First-principles data

Q: What does revPBE give for KAsSe2 (Cc)?
A: The volume is 37.9 Å³ per atom.
Measurements on KAsSe2 (P1) find a volume of 30.79 Å³/atom (diffraction).

Q: What does optB88-vdW give for corundum-type V2O3 (No. 167)?
A: The volume is 9.8 Å³ per atom.
In experiments on it, the volume is 9.88 Å³/atom (diffraction).

Task: estimate the PBE0 result for ceria (CeO2) (No. 225).
Answer: volume 13.1 Å³ per atom
Measurements on CeO2 (Fm-3m) find a volume of 13.19 Å³/atom (295 K, diffraction).

Q: What does PET-OMATPES (a learned potential that was trained on r2SCAN), at its own relaxed structure and not DFT's give for CdI2-type TiCl2?
A: The volume is 22.8 Å³ per atom.

Task: estimate the HSE06+D3 result for Cs4Ge(P2Se6)2 (Pca21).
Answer: volume 30.4 Å³ per atom
Experiment gives it a volume of 32.01 Å³/atom (293 K, diffraction).

Task: estimate the PBE0 result for ZnNa2Ge2S6 (No. 9).
Answer: volume 23.9 Å³ per atom
In the lab, ZnNa2Ge2S6 (Cc) shows a volume of 22.68 Å³/atom (293 K, diffraction).

Q: What does revPBE give for Ni2YB2C (No. 139)?
A: The volume is 11.1 Å³ per atom.

Q: What does DFT (PBE) give for CdP4 (No. 14)?
A: The volume is 21.1 Å³ per atom.
Experiment gives it a volume of 20.67 Å³/atom (diffraction).

Q: What does RPBE give for YbNaP2S6 (No. 2)?
A: The volume is 25.6 Å³ per atom.

Task: estimate the HSEsol result for orthorhombic SiSe2.
Answer: volume 29.5 Å³ per atom
In experiments on it, the volume is 28.25 Å³/atom (diffraction).

Task: estimate the RPBE result for UB2 (No. 191).
Answer: volume 11.2 Å³ per atom
Experiment gives it a volume of 11.28 Å³/atom (diffraction).

Task: estimate the B3LYP result for fluorite TbO2 (4f in valence).
Answer: volume 12.3 Å³ per atom
Experimentally, it has a volume of 11.81 Å³/atom (diffraction).

Task: estimate the DFT (PBE) result for Fe2LuO4 (No. 166).
Answer: volume 12.3 Å³ per atom
When it is measured, the volume is 12.34 Å³/atom (diffraction).

Task: estimate the DFT (PBEsol) result for antifluorite K2Se (Fm-3m).
Answer: volume 36.7 Å³ per atom
Experiment gives it a volume of 37.69 Å³/atom (diffraction).

Q: What does DFT (PBEsol) give for Nb4Sr5O15 (No. 165)?
A: The volume is 13.1 Å³ per atom.
When it is measured, the volume is 13.30 Å³/atom (293 K, diffraction).

Task: estimate the rev-vdW-DF2 result for CaMgSi (Pnma).
Answer: volume 22.5 Å³ per atom
Experimentally, it has a volume of 22.93 Å³/atom (296 K, diffraction).

Task: estimate the r2SCAN meta-GGA result for zinc-blende InP (F-43m).
Answer: volume 25.8 Å³ per atom
Measurements on it find a volume of 25.41 Å³/atom (diffraction).

Task: estimate the BLYP result for NiPS3 (No. 12) (remark: it relaxed far from the starting structure).
Answer: volume 38.6 Å³ per atom

Task: estimate the DFT-LDA result for HfCs2F6 (No. 164).
Answer: volume 17.6 Å³ per atom
In the lab, it shows a volume of 19.65 Å³/atom (diffraction).

Q: What does PBE+D3 give for Sn2Ga2S5 (No. 33)?
A: The volume is 23.0 Å³ per atom.
In the lab, it shows a volume of 23.33 Å³/atom (diffraction).

Q: What does RPBE give for TeI4 (No. 141) (remark: it relaxed far from the starting structure)?
A: The volume is 70.2 Å³ per atom.

Task: estimate the revTPSS result for rock-salt LaTe (No. 225).
Answer: volume 33.5 Å³ per atom
In the lab, it shows a volume of 33.22 Å³/atom (diffraction).

Q: What does B3LYP give for PrAlO3 (R-3c)?
A: The volume is 11.0 Å³ per atom.
Measurements on it find a volume of 10.78 Å³/atom (diffraction).

Task: estimate the PET-OMat (a learned potential that was trained on PBE), at its own relaxed structure and not DFT's result for WCl6 (R-3).
Answer: volume 33.9 Å³ per atom
When WCl6 (R-3) is measured, the volume is 25.50 Å³/atom (diffraction).